Computed values

tetragonal Ge2SiC (P-4m2, #115), under biaxial strain of +1.5% in the (001) plane; r2SCAN; atomic volume 17 Å^3/atom
trigonal B3As2Bi (P3m1, #156); PBEsol; atomic volume 16 Å^3/atom
rock-salt LiF; PBE; atomic volume 9 Å^3/atom; vs observed: volume 8.17 Å³/atom (diffraction)
tetragonal InSc2N3 (I4/mmm, #139); PBEsol; atomic volume 12 Å^3/atom
Heusler ZrAu2In (Fm-3m); LDA; atomic volume 18 Å^3/atom; vs observed: volume 19.05 Å³/atom (diffraction)
B33 NiTi; PBEsol; atomic volume 13 Å^3/atom; vs observed: NiTi (P21/m): volume 13.69 Å³/atom (diffraction)
bcc Ta, under biaxial strain of -1.5% in the (001) plane; PET-MAD-S 1.6 (machine-learned potential); atomic volume 18 Å^3/atom; vs observed: unstrained Ta (Im-3m): volume 18.01 Å³/atom (diffraction)
trigonal Al2PAs (P3m1, #156), under biaxial strain of -1.2% in the (11-20) plane; PBEsol; atomic volume 21 Å^3/atom
BaSrNBr (P2/m); PBEsol; atomic volume 26 Å^3/atom
fcc Pt, uniaxially strained by -2.4% along [110]; r2SCAN; atomic volume 15 Å^3/atom; vs observed: unstrained Pt (Fm-3m): volume 15.08 Å³/atom (diffraction)
fluorite-type PtAl2 (Fm-3m), at 1.5 GPa; PBEsol; atomic volume 17 Å^3/atom; vs observed: PtAl2 (Fm-3m) at ambient pressure: volume 17.20 Å³/atom (diffraction)
wurtzite ZnSe (P63mc, #186); PW91; atomic volume 23 Å^3/atom; vs observed: volume 22.39 Å³/atom (diffraction)
MAX-phase AlTi2N; PBEsol; atomic volume 13 Å^3/atom
CaLa (P4/mmm); r2SCAN+D4; atomic volume 40 Å^3/atom
tetragonal Zn2SeTe (P-4m2, #115); PET-MAD-S 1.6 (machine-learned potential); atomic volume 26 Å^3/atom
hexagonal NbNaO2 (P63/mmc, #194); PBEsol; atomic volume 11 Å^3/atom; vs observed: volume 11.01 Å³/atom (diffraction)
B11 AgZr (P4/nmm, #129); MEAM (force field); atomic volume 20 Å^3/atom; vs observed: volume 19.85 Å³/atom (diffraction)
cubic BAs (F-43m); PBE; atomic volume 14 Å^3/atom; vs observed: volume 13.63 Å³/atom (diffraction)
zinc-blende AlAs (F-43m, #216), under biaxial strain of +2% in the (111) plane; PET-MAD-S 1.6+D3(BJ) (machine-learned potential); atomic volume 23 Å^3/atom; vs observed: unstrained AlAs (F-43m): volume 22.67 Å³/atom (diffraction)
tetragonal Al2ScN3 (I-4m2, #119); PBEsol; atomic volume 12 Å^3/atom
antiperovskite InSc3N (Pm-3m, #221); PET-OMat-S (machine-learned potential); atomic volume 18 Å^3/atom; vs observed: volume 17.60 Å³/atom (diffraction)
antifluorite Na2Se (Fm-3m, #225), under biaxial strain of +2% in the (001) plane; PBE; atomic volume 27 Å^3/atom; vs observed: unstrained Na2Se (Fm-3m): volume 26.31 Å³/atom (diffraction)
CuAl3 (I4/mmm); PBE; atomic volume 15 Å^3/atom
Rb3W (Fm-3m); PBE; atomic volume 45 Å^3/atom
tetragonal RuO2 (P42/mnm, #136); PBE; atomic volume 11 Å^3/atom; vs observed: volume 10.46 Å³/atom (diffraction)
fluorite-type BaCl2; PET-OMAD-S (machine-learned potential); atomic volume 32 Å^3/atom; vs observed: volume 32.95 Å³/atom (diffraction)
rock-salt NaCl (Fm-3m, #225); LDA; atomic volume 21 Å^3/atom; vs observed: volume 22.19 Å³/atom (diffraction)
beta-NaN3; AM05; atomic volume 15 Å^3/atom
B2 RuTi; LDA; atomic volume 14 Å^3/atom; vs observed: volume 14.47 Å³/atom (diffraction)
rhombohedral ScCuO2 (R-3m, #166); PET-OMat-S (machine-learned potential); atomic volume 11 Å^3/atom; vs observed: ScCuO2 (P63/mmc): volume 12.78 Å³/atom (200 K, diffraction)
cubic AlFe2V (Fm-3m, #225); PET-OMAD-S (machine-learned potential); atomic volume 11 Å^3/atom
zinc-blende CdTe, at p = 8 GPa; r2SCAN+D4; atomic volume 30 Å^3/atom; vs observed: CdTe (F-43m) at ambient pressure: volume 34.01 Å³/atom (diffraction)